crystal; symmetry; system; functional; remark; result; measured
HgTe; P63/mmc, No. 194; at 4 GPa; DFT-PBEsol; -; "real refractive index (589 nm) 4.323; real refractive index (193 nm) 1.331; imaginary refractive index (193 nm) 1.661"; HgTe (F-43m) at ambient pressure: refractive index = 3.7
MoMnFeZn; F-43m, No. 216; -4.5% biaxial strain in the (001) plane; DFT-PBEsol; -; atomic volume 12.3 Å³ per atom; -
CuAgNi2Al2; Amm2, No. 38; -; MACE-MPA-0 (machine-learned potential); "doubtful: it relaxed to a cell whose proportions differ from the given one's by over 8%; without LO-TO splitting"; highest phonon wavenumber at q = 0 (without LO–TO splitting) 305 cm^-1; -
Te; R-3, No. 148; at 1.5 GPa; PET-OMat-S+D3(BJ) (machine-learned potential); -; atomic volume 31.4 Å³ per atom; Te (P3121) at ambient pressure: volume = 34.00 Å³/atom (diffraction)
C8H20AsLiO4; C2/c, No. 15; at 12 GPa; SevenNet-l3i5+D3(BJ) (machine-learned potential); -; lowest zone-center optical phonon frequency (negative if imaginary) 30.95 cm^-1; -
Cu2CdGeSeS3; P1; P1 order with 67% unlike pairs; DFT (r2SCAN); -; calculated VBM–CBM gap 0.63 eV; -
Ti2FeN; P63/mmc, No. 194; -; PET-OMat-S (machine-learned potential); -; formation energy from the elements -0.92 eV atom⁻¹; -
CdHgZn2S4; Ama2, No. 40; -; rSCAN; doubtful: it includes the strain energy of another functional's geometry; ΔE vs. I-4 order 13.24 meV/atom; -
Ga2GeO5; Pnnm, No. 58; at 5 GPa; DFT-PBEsol; -; atomic volume 11.9 Å³ per atom; -
VH4; C2/c, No. 15; on the lattice of SnH4; HSE06+D3(BJ); -; magnetic moment 0.20 μB/atom; -
TaNb2S3Se3; Cm, No. 8; -; r2SCAN+D3(BJ); -; density of states N(E) averaged over approximately EF ± 0.2 eV 0.753 states/eV per atom; -
TiRu2Ni3Al4; P4mm, No. 99; -; DFT (r2SCAN); -; "a 2.999 Å; unit cell dimension c 14.16 Å; theoretical density 6.964 g cm⁻³; average nearest-neighbor distance 2.521 Å"; -